* MgZn3Ga2Sb2N8 [No. 1]: r2SCAN+rVV10 K0 162 GPa
* BaMgSe2 [No. 62], (001)-oriented surface: DFT-r2SCAN surface formation energy 0.5 J m-2
* La2W3O12 [No. 15]: DFT-r2SCAN K0 63 GPa [expt.: bulk modulus = 63.4 GPa (powder, diamond-anvil-cell XRD to 6 GPa)]
* Y2Hf2O7 pyrochlore: DFT-HSE06 computed lowest direct bandgap 4.80 eV, computed electronic band gap Eg with SOC included 4.72 eV